Simulation summary

[the Wannier-Mott model (on r2SCAN's masses and permittivity)] AgMg2GaS4 (space group I-42m) (remark: by the Wannier-Mott model): computed exciton binding energy included in the optical gap = 0.12 eV
[r²SCAN] CsMo3S3 (space group P63/m): crystallographic density Dx = 5.05 g cm⁻³, energy above the convex hull of competing phases = -64 meV atom⁻¹, E_coh = 4.75 eV per atom
[r2SCAN+rVV10] Cs2WSe4 (space group Pnma): shear modulus G = 9 GPa, Young's modulus of elasticity = 22 GPa
[r2SCAN+rVV10] Hf2Fe3Si(11-20) (space group P63/mmc): surface energy σ = 2.85 J/m^2
[r2SCAN+rVV10] La2C2F (space group C2/m): volume per atom = 17.2 A^3/atom
[r2SCAN+rVV10] F (space group Cmce), (102) surface: surface energy σ = 0.13 J/m^2
[r²SCAN] BaAgTeF (space group P4/nmm): computed band gap Eg = 2.06 eV
[G0W0 from r2SCAN] C2ONSF (space group Pca21): computed Eg^dir (G0W0+SOC) = 6.84 eV, computed Eg,dir − Eg (G0W0+SOC) = 0.00 eV
[r²SCAN] lithium hexahydroxostannate (Li2Sn(OH)6) (space group P-31m), (20-21) face (remark: perhaps lowered by a distortion): surface energy σ = 0.17 J/m^2
[DD-RSH-CAM with spin-orbit coupling] InGeSe (space group R-3m): computed difference between the lowest direct and fundamental band gaps (E_dir − Eg) in DD-RSH-CAM = 0.00 eV
[r²SCAN] Zr2Co2Zn(100) (space group P4/mbm): surface energy σ = 1.83 J/m^2
[r²SCAN] Mo3Ir (space group Pm-3n), (210) surface: surface energy σ = 2.98 J/m^2
[r²SCAN] LiLa4NiO8(110) (space group Cmmm): ionization energy = 3.41 eV
[r²SCAN] Bi2O2(SO3) (space group P1): crystallographic density Dx = 7.58 g cm⁻³, energy above the convex hull of competing phases = 102 meV atom⁻¹, E_coh = 4.02 eV per atom
[the RPA on formation and cohesion (on r2SCAN's orbitals)] Ca2Ir2Ge (space group Immm): ΔEf^RPA = -0.53 eV per atom, RPA cohesive energy = 4.83 eV per atom
[r2SCAN+U] LaCu7O12 (space group Im-3): B0 = 198 GPa
[PBE0] La2MoO6 (space group I-42m): computed band gap Eg = 5.93 eV; vs experimental value: band gap = 3.65 eV (powder, absorption edge from reflection spectrum)
[r2SCAN+rVV10] orpiment (arsenic(III) sulfide) (space group P21/c): net magnetic moment μ = 0.00 Bohr magnetons per atom
[r²SCAN] Zr2Co2In(110) (space group P4/mbm): surface energy σ = 1.87 J/m^2
[r²SCAN] Hf3Se4 (space group Cmmm): B0 = 93 GPa
[derived from ABINIT (r2SCAN) and from the RPA on formation and cohesion (on r2SCAN's orbitals)] Sc4PS3 (space group Pm-3m): absolute deviation of the functional's formation energy E_f from the RPA value = 0.08 eV per atom
[r²SCAN] Sr2Cu6As5 (space group I4/mmm): net magnetic moment μ = 0.00 Bohr magnetons per atom
[HSE06] AgMnF6 (space group P-1): computed band gap Eg = 2.36 eV
[r²SCAN] Ti10CrSb5 (space group I422): maximum local moment m_max = 2.60 Bohr magnetons, magnetic polarization J = 0.00 T, magnitude of the spin polarisation of the Fermi-level density of states = 0.00 %, E(lowest non-FM order) − E(FM) = -52 meV per magnetic atom